First-principles data

Calculations on a neutral Li interstitial in K₄ZnAs₂ (R3̄m) (simulation box of 28 atoms) with PW91 (remark: doubtful: the moment doesn't fit the electron count, so bands are partly filled on this k-mesh) yield a theoretical largest energy gap near the Fermi level of 0.617 eV and a theoretical highest occupied to lowest unoccupied eigenvalue gap of 0.000 eV.
With PBEsol, we obtain for Ti substituting for Cr (next to 1 C) in Nb₂Cr₂CN (P4mm) (1 out of 8) a cell parameter a of 3.055 Å, a c-axis length of 7.232 Å, an average nearest-neighbor distance at the doped site of 2.113 Å and an atomic volume change ΔΩ/Ω0 of 1.428 %.
Calculations on KY₂AgO₄ (C2/m) with PBEsol yield an enthalpy of formation of -2.50 eV per atom.
Calculations on a (010) slab of AgTlTe (Pnma) (4.8 Å slab) with HSE06@PBE yield a theoretical direct band gap of 1.136 eV.
With LDA, we obtain for a (112̄0) slab of CaAl₂Si₂ (P3̄m1) (6.2 Å slab) a D(E) averaged from about 0.2 eV below to about 0.2 eV above EF of 0.278 states/eV per atom.
Calculations on S substituting for P in zinc-blende AlP (1 out of 27) with PET-MAD-S 1.6 (machine-learned potential) yield a ΔE_sub of -0.74 eV.
Calculations on Bi substituting for Si (site 1 of 2) in ordered Ge₀.₂₅Si₀.₇₅O₂ (Immm) (1 out of 9) with PBEsol (remark: doubtful) yield a M_tot per cell of 0.333 μ_B and a largest on-site spin moment of 0.053 μ_B.
With PBE, we obtain for the (11-20) surface of silver subfluoride (Ag2F) (P-3m1) (7.6 Å film) an average nearest-neighbor distance ⟨dNN⟩ of 2.457 Å, a distance between the top and bottom atomic planes of the slab of 6.224 Å and a shortest interatomic contact of 2.441 Å.
Calculations on a (112̄0) slab of GaAlNP (P3m1) (5.3 Å slab) with rSCAN yield a valence band maximum below the vacuum level of 5.72 eV.
With PBE, we obtain for the (010) surface of ZrTa2C3 (Immm) (6.8 Å film) a D(E) averaged from about 0.2 eV below to about 0.2 eV above EF of 0.215 states/eV per atom.
With LAK, we obtain for a neutral H interstitial in fcc Pt (simulation box of 27 atoms) (remark: doubtful) a D(E) averaged from about 0.4 eV below to about 0.4 eV above EF of 1.366 states/eV per atom.
With PBE+D3(BJ), we obtain for In₂NP (P3m1) a D(E) averaged from about 0.2 eV below to about 0.2 eV above EF of 0.123 states/eV per atom.
With PBE, we obtain for the (001) surface of CdSbS2Cl (Pnma) (19.2 Å film) a valence band maximum below the vacuum level of 5.41 eV.
Experiment gives PtBi2 (P31m) a = 6.571, c = 6.171 Å (trigonal layered, noncentrosymmetric P31m, single crystal, single-crystal X-ray diffraction). With PBE, we obtain for PtBi2 (P31m) a cell parameter a of 6.686 Å and a c-axis length of 6.297 Å.
With HSE06@PBE, we obtain for a (001) slab of cotunnite-type BaI₂ (10.8 Å slab) an electron affinity χ of 2.24 eV.
With MACE-MPA-0 (machine-learned potential), we obtain for S substituting for Cl in KZn2BO3Cl2 (R32) (1 in 8) a ΔE_sub of 3.07 eV.
Calculations on a neutral N interstitial in TaWCo6 (P-6m2) (24-atom cell, from the pure elements) with r²SCAN (remark: doubtful: it includes the strain energy of another functional's geometry) yield a defect formation enthalpy ΔHf of -0.03 eV.
With HSE06, we obtain for a 2D form of SnSSe (P3m1) (1-layer) a theoretical direct band gap of 2.172 eV.
Calculations on ordered Cs₀.₅Rb₀.₅TlBi₂O₄ (C2) with PBEsol (remark: doubtful) yield a direction-averaged hole mass mh (harmonic mean) of 1.996 mₑ.
With PBEsol, we obtain for a neutral vacancy on the Si sublattice in TiSiO₄ (F4̄3m) (simulation box of 24 atoms) a M_tot per cell of 4 μ_B and a largest on-site spin moment of 0.710 μ_B.
With PET-OMAD-S (machine-learned potential), we obtain for the (0001) surface of beta-MoSi2 (P6222) (13.1 Å film) a surface formation energy of 1.88 J/m^2.
As measured, CdTe (F-43m) has a band gap of 1.44 eV (cubic, direct). Calculations on zinc-blende CdTe with HSE06@PBE yield a theoretical E_gap of 1.47 eV.
With SevenNet-l3i5+D3(BJ) (machine-learned potential), we obtain for a (010) slab of Os₂P₂NCl (Pc) (11.2 Å slab) a surface formation energy of 0.35 J/m^2.
Experimentally, the (110) surface of GaP (F-43m) has an electron affinity of 3.74 eV ((110) face, photoemission ionisation energy less the band gap). With PBE+D3(BJ), we obtain for a (110) slab of zinc-blende GaP (3.8 Å slab) an electron affinity χ of 3.74 eV.
Calculations on I substituting for Se in Tl₃AsSe₃ (R3m) (1 out of 12) with PBE yield a M_tot per cell of 1 μ_B and a largest on-site spin moment of 0.175 μ_B.
With LDA, we obtain for a (001) slab of orthorhombic PdSi (9.1 Å slab) (remark: doubtful: it includes the strain energy of another functional's geometry) a surface formation energy of 1.90 J/m^2.
Calculations on Ge substituting for Al in Ga₂AlN₃ (Cmc2₁) (1 out of 4) with PBEsol yield a ΔE_sub of 4.20 eV.
Calculations on the (010) surface of Ga2Te3 (Cc) (14.2 Å film) with HSE06@PBE yield a theoretical direct band gap of 0.953 eV.
With PBE+D3(BJ), we obtain for ordered In₀.₂₅Ga₀.₇₅Se₀.₇₅S₀.₂₅ (P3m1) a cell parameter a of 3.794 Å and a c-axis length of 15.92 Å.
In the lab, bulk VB (Cmcm) shows a band gap of 0 eV (metallic, no gap). Calculations on a (001) slab of CrB-type VB (Cmcm) (8.9 Å slab) with LDA yield a theoretical E_gap of 0.00 eV.
Calculations on a (100) slab of ordered Hf₀.₅Ti₀.₅O₂ (I4̄m2) (5.9 Å slab) with PET-OMat-S (machine-learned potential) yield a surface formation energy of 0.76 J/m^2.
Calculations on ordered Si₀.₅Sn₀.₂₅Ge₀.₂₅ (P4/mmm) with PBE yield a theoretical E_gap of 0.00 eV.